Computed values

DFT (r2SCAN) run on CoNi2Ru intermetallic [P3m1] finished: N(E) within ~0.2 eV of EF = 1.131 states/eV per atom, mean Fermi velocity ⟨vF⟩ = 2.850 10⁵ m/s, spin polarization ratio near the Fermi energy = -26.27 %, maximum local spin moment = 1.803 μ_B
vdW-DF2 run on strontium copper antimonide SrCuSb [P6_3/mmc], +2% biaxial strain in the (0001) plane finished: E(ε) − E(0) = 7.978 meV atom⁻¹, average in-plane stress (tensile positive) = 2.079 GPa
hybrid DFT (HSE06) run on diamond cubic silicon [Fd-3m] finished: calculated smallest direct gap = 3.339 eV [experiment: smallest direct gap 3.4 eV (diamond, approximate)]
SevenNet-0 (machine-learned potential) run on MnFe3 [Cmmm] finished: G_VRH = 80.12 GPa, VRH Young's modulus = 213.5 GPa, ν_VRH = 0.332, aggregate compressional wave velocity VP = 6.099 km/s, polycrystalline shear wave velocity = 3.057 km/s, elastic Debye temperature θD = 462.2 K
PBE+D3(BJ) run on Cd2HgS2Se [P3m1] finished: C33 = 82.35 GPa, C44 = 11.99 GPa, ν_VRH = 0.377, aggregate compressional wave velocity VP = 3.519 km/s, polycrystalline shear wave velocity = 1.565 km/s, elastic Debye temperature θD = 175.5 K
DFT-PBE run on Li3Co4O4F3 [I4/mmm], +1% biaxial strain in the (001) plane finished: net spin moment = 0.85 Bohr magnetons per atom
DFT-PBE run on indium aluminum oxide InAlO3 [R-3c] finished: bulk elastic modulus = 180 GPa
DFT (LDA) run on nickel antimonide Ni3Sb [P6_3/mmc] finished: N(E) within ~0.2 eV of EF = 0.803 states/eV per atom
GW (G0W0@PBE) run on Al2PAs [P-4m2], on the lattice of Ga2PAs finished: calculated electronic band gap = 1.88 eV
DFT-PBE run on AgTlTe [Pnma], -0.8% biaxial strain in the (001) plane finished: maximum first-shell bond length around silver = 3.663 angstrom, ε⊥ (normal to the (001) plane) = 1.190 %
DFT-PBE run on manganese cobalt gallium silicide Mn3Co6Ga2Si [I4/mmm], +1% biaxial strain in the (001) plane finished: net spin moment = 1.09 Bohr magnetons per atom
DFT-PBE run on In2PtBi2 intermetallic [C2/c], +1.2% biaxial strain in the (001) plane finished: calculated electronic band gap = 0.00 eV
GFN1-xTB (tight binding) run on hcp Ru [P63/mmc] finished: V/N = 14.1 Å^3/atom [experiment: volume 13.55 Å³/atom (diffraction)]
DFT-PBEsol run on cadmium manganese sulfide CdMnS2 [Cm], on the lattice of CdZnS2 finished: maximum local spin moment = 3.997 μ_B
DFT-PBE run on Ga3Al2NAs4 [R3m] finished: N(E) within ~0.2 eV of EF = 0.073 states/eV per atom
PBE+D3(BJ) run on TaWS4 [P-3m1], +1.2% biaxial strain in the (0001) plane finished: lattice parameter a = 3.266 angstrom, c-axis length = 24.02 angstrom, crystallographic density Dx = 7.380 g/cm³, mean nearest-neighbor separation = 2.444 angstrom, shortest S–neighbor distance in the first coordination shell = 2.430 angstrom, maximum first-shell bond length around sulfur = 2.461 angstrom
DFT-PBE run on BaPbZrNbO6 [P4_2/mmc] (remark: doubtful: it includes the strain energy of another functional's geometry) finished: ΔHf = -2.60 eV atom⁻¹
DFT (r2SCAN) run on Cs2Sn2Cl3Br3 [P4mm] finished: electron band mass = 0.42 mₑ
PBE+D3(BJ) run on niobium tungsten molybdenum selenide NbWMo2Se8 [Pmm2], +0.8% biaxial strain in the (010) plane finished: lattice parameter a = 3.344 angstrom, b = 12.58 angstrom, c-axis length = 5.792 angstrom, crystallographic density Dx = 7.503 g/cm³, mean nearest-neighbor separation = 2.543 angstrom, shortest Mo–neighbor distance in the first coordination shell = 2.540 angstrom
PET-OMat-S (machine-learned potential) run on niobium aluminum carbide Nb4AlC3 [P6_3/mmc] finished: V/N = 13.2 Å^3/atom
DFT-PBE run on magnesium bismuth tin oxide MgBi2SnO6 [Cm], on the lattice of MnBi2SnO6 finished: mean nearest-neighbor separation = 2.058 angstrom, mean distance between the magnesium site and the 5 closest atoms = 2.095 angstrom
DFT-PBE run on Ni5Au3 [I4/mmm], -3% biaxial strain in the (110) plane finished: N(E) within ~0.2 eV of EF = 1.452 states/eV per atom, spin polarization ratio near the Fermi energy = -71.24 %, maximum local spin moment = 0.580 μ_B, E(ε) − E(0) = 16.46 meV atom⁻¹, average in-plane stress (tensile positive) = -6.976 GPa
PET-OMat-S (machine-learned potential) run on yttrium scandium nitride YSc2N3 [P-3m1] finished: V/N = 12.6 Å^3/atom
HSE06@PBE run on Sn3SiO8 [P2] finished: calculated electronic band gap = 3.45 eV